DFT results

Compound & Space group & Case & Functional & Remark & Result & observed \\
\hline
tetragonal ordered Ga₀.₇₅Al₀.₂₅N & I-42m & (001)-plane biaxial strain: -1.2% & r2SCAN & without LO-TO splitting & highest zone-center phonon frequency 728 cm-1 & - \\
rhombohedral CuSnAsTe & R3m & - & PBEsol & - & elastic constant C13 37.64 GPa; elastic constant C33 97.50 GPa; elastic constant C44 18.90 GPa; Poisson's ratio (Hill average) 0.351; longitudinal speed of sound in a polycrystal 3.744 km/s; transverse speed of sound in a polycrystal 1.794 km/s & - \\
Zr2SiP3 & P-4m2 & - & PBEsol & without LO-TO splitting & highest zone-center phonon frequency 330 cm-1 & - \\
tetragonal sodium selenate & I-42m & - & HSE06 & - & theoretical band gap 5.84 eV & - \\
antifluorite magnesium silicide & - & (110)-plane biaxial strain: +1.5% & PBEsol & without LO-TO splitting & highest zone-center phonon frequency 279 cm-1 & unstrained Mg2Si (Fm-3m): highest zone-centre phonon = 267 cm⁻¹ (at 300 K) \\
tetragonal AgPN₂ & I-42d & - & AFQMC & - & cohesive energy 4.169 eV/atom & - \\
A15 Nb3Sn & Pm-3n & +2% uniaxial strain along [111] & r2SCAN & - & density of states within about 0.2 eV of the Fermi level 1.307 states/eV per atom; energy relative to the unstrained cell 1.641 meV/atom; uniaxial stress, positive in tension 1.215 GPa & - \\
CsNaMoCl6 & P312 & - & r2SCAN+rVV10 & - & net magnetic moment 0.22 μB/atom & - \\
trigonal copper gallium diselenide & P3m1 & - & LDA & - & formation energy -0.39 eV/atom & CuGaSe2 (I-42d): formation enthalpy = -316.6 kJ/mol, or -0.8203 eV/atom \\
monoclinic BiSbTe₃ & Cm & - & rVV10 & - & shear modulus (Hill average) 15.69 GPa; Young's modulus (Hill average) 40.48 GPa; highest zone-centre vibration of the computed cell 147.5 cm⁻¹; energy of mixing from Bi2Te3 and Sb2Te3 in the R3m structure 0.693 meV/atom; Poisson's ratio (Hill average) 0.290 & - \\
tetragonal AuCu₂In & P4/mmm & - & PET-MAD-S 1.6 (machine-learned potential) & - & bulk modulus 112 GPa & - \\
tetragonal BaIr₂Sb₂ & I4/mmm & - & r2SCAN & - & density 10.16 g/cm³; mean distance to the nearest neighbour 2.803 Å; lattice constant a 4.246 Å; lattice constant c 13.88 Å; mean distance from the Sb site to its 4 nearest neighbours 2.609 Å & - \\
chalcopyrite AgTlSe2 & I-42d & -2.25% biaxial strain in the (100) plane, other dimensions held & PET-OMAD-S (machine-learned potential) & - & energy relative to the unstrained cell 9.706 meV/atom; mean in-plane stress, positive in tension -2.552 GPa & - \\
tetragonal TaZnAl & P4/nmm & - & BLYP & doubtful: it includes the strain energy of another functional's geometry & formation energy -0.16 eV/atom & - \\
monoclinic Pd₄AuSn & C2/m & +1.5% axial strain along [001] at fixed cross-section & HSE06 & - & lowest optical phonon at the zone centre (negative if imaginary) 90.57 cm⁻¹ & - \\
tetragonal SnGe₄C & I-4m2 & +1.5% equibiaxial strain in (001), other strain components zero & r2SCAN & doubtful: the average over energy may be far from the value at the Fermi level itself, and can even change the other way & density of states within about 0.2 eV of the Fermi level 0.171 states/eV per atom & - \\